First-principles data

| Crystal | Space group | System | Functional | Remark | Result | observed |
|---|---|---|---|---|---|---|
| CH2As4 | P1 | - | r2SCAN+D3(BJ) | - | direction-averaged hole mass m_h (harmonic mean) 0.923 m₀ | - |
| CaCu2Se2 | #164 | - | LDA+U | - | direction-averaged hole mass m_h (harmonic mean) 0.246 m₀ | - |
| As2S2Se | R3m | -0.5% biaxial strain in the (0001) plane | LAK | doubtful | direction-averaged hole mass m_h (harmonic mean) 2.093 m₀ | - |
| AgLaO4Ti | #129 | at 3 GPa | GGA-PBEsol | - | direction-averaged hole mass m_h (harmonic mean) 1.193 m₀ | - |
| Br4C4S3 | #2 | +1.5% biaxial strain in the (010) plane | r2SCAN+D3(BJ) | doubtful | direction-averaged hole mass m_h (harmonic mean) 2.739 m₀ | - |
| H4Si | #217 | -2.4% biaxial strain in the (111) plane | DFT-LDA | - | direction-averaged hole mass m_h (harmonic mean) 0.854 m₀; ΔE vs. the undeformed cell 1.483 meV/atom; mean biaxial stress (tension positive) -0.718 GPa | - |
| C12H18Cd2Cl4N6S2 | P-1 | - | HSE06+D3 | doubtful | direction-averaged hole mass m_h (harmonic mean) 5.600 m₀ | - |
| Al6Ba4O12Te | #217 | on the lattice of Sr4Al6O12Te | rMS-RPBEl | doubtful | direction-averaged hole mass m_h (harmonic mean) 2.357 m₀ | - |
| C20H16Br2 | #2 | +1.5% biaxial strain in the (001) plane, other dimensions held | HSE06+D3 | doubtful | direction-averaged hole mass m_h (harmonic mean) 6.501 m₀ | - |
| chalcopyrite AgGaTe2 | - | +1% biaxial strain in the (001) plane | GGA-PBEsol | doubtful: the gap is so narrow that the bands may be inverted | direction-averaged hole mass m_h (harmonic mean) 0.072 m₀ | - |
| thortveitite-type Ge2O7Sc2 | - | - | LAK | doubtful | direction-averaged hole mass m_h (harmonic mean) 3.900 m₀ | - |
| MgNa4Se6Si2 | #5 | -1% uniaxial strain along [100] | HSE06 hybrid DFT | doubtful | direction-averaged hole mass m_h (harmonic mean) 1.335 m₀ | - |
| C16H22N2O4S | #1 | at 4 GPa | rVV10 | - | direction-averaged hole mass m_h (harmonic mean) 0.799 m₀ | - |
| Ag3PS4 | #31 | -3.6% uniaxial strain along [010], other dimensions held | PBEsol+D3 | - | direction-averaged hole mass m_h (harmonic mean) 1.007 m₀ | - |
| AlBNP | #12 | - | MGGAC | - | direction-averaged hole mass m_h (harmonic mean) 0.779 m₀ | - |
| AgCuF2Pb2S2 | #115 | - | TASK | - | direction-averaged hole mass m_h (harmonic mean) 1.071 m₀; median energy of optical transitions 6.027 eV | - |
| alpha-O | #12 | -1.5% biaxial strain in the (100) plane | HSE06+D3(BJ) | - | direction-averaged hole mass m_h (harmonic mean) 4.619 m₀; largest single-site spin moment (m_max) 0.834 μ_B | - |
| Na2Se4SnZn | #121 | at 4 GPa | WC | - | direction-averaged hole mass m_h (harmonic mean) 0.514 m₀ | - |
| C4H5N3O2 | #1 | - | r2SCAN+D3(BJ) | - | direction-averaged hole mass m_h (harmonic mean) 1.592 m₀ | - |
| IrPSb | #14 | +1.6% biaxial strain in the (001) plane, other dimensions held | GGA-PBEsol | - | direction-averaged hole mass m_h (harmonic mean) 0.430 m₀; ΔE vs. the undeformed cell 11.92 meV/atom; mean biaxial stress (tension positive) 6.291 GPa | - |
| 1:2 ordered perovskite Ba3MgO9Ta2 | - | - | mBJ | doubtful | direction-averaged hole mass m_h (harmonic mean) 1.511 m₀ | - |
| LiRhSbSc | #216 | - | r2SCAN+rVV10 | - | direction-averaged hole mass m_h (harmonic mean) 0.333 m₀ | - |
| FeSbSe | P21/c | +2.4% biaxial strain in the (001) plane | r2SCAN meta-GGA | doubtful | direction-averaged hole mass m_h (harmonic mean) 1.060 m₀ | - |
| ordered Ga0.2Al0.8As0.8Sb0.2 | #119 | - | r2SCAN meta-GGA | - | direction-averaged hole mass m_h (harmonic mean) 0.236 m₀; G_Hill 41.92 GPa; polycrystalline Young's modulus (Hill) 104.9 GPa; elastic constant C11 134.5 GPa; elastic constant C12 25.70 GPa | - |
| ordered CsCuCdSe1.5S0.5 | #8 | - | LMBJ | doubtful | direction-averaged hole mass m_h (harmonic mean) 2.276 m₀ | - |
| BeCd2S2Se | #44 | - | r2SCAN meta-GGA | - | direction-averaged hole mass m_h (harmonic mean) 0.381 m₀ | - |
| δ-GaSe | P63mc | - | rev-vdW-DF2 | - | direction-averaged hole mass m_h (harmonic mean) 0.193 m₀ | GaSe (P63mc): hole mass = 1.33 m_e (film, 2 layers, in the basal plane, room-temperature ARPES) |
| WCl6 | R-3 | - | r2SCAN+rVV10 | doubtful | direction-averaged hole mass m_h (harmonic mean) 1.331 m₀ | - |
| Cs2AuBi | Cmcm | -1.5% biaxial strain in the (100) plane | GAM | - | direction-averaged hole mass m_h (harmonic mean) 1.292 m₀ | - |
| CdGeO4Rb2 | #82 | - | DFT-LDA | doubtful | direction-averaged hole mass m_h (harmonic mean) 3.772 m₀ | - |
| SrLa2TiO6 | R-3 | on the lattice of SrLa2SnO6 | r2SCAN meta-GGA | - | direction-averaged hole mass m_h (harmonic mean) 1.645 m₀; G_Hill 48.16 GPa; polycrystalline Young's modulus (Hill) 119.9 GPa; elastic constant C11 177.7 GPa; elastic constant C12 61.93 GPa | - |
| F2O6P2Ti | #147 | - | vdW-DF-C09 | doubtful | direction-averaged hole mass m_h (harmonic mean) 4.066 m₀ | - |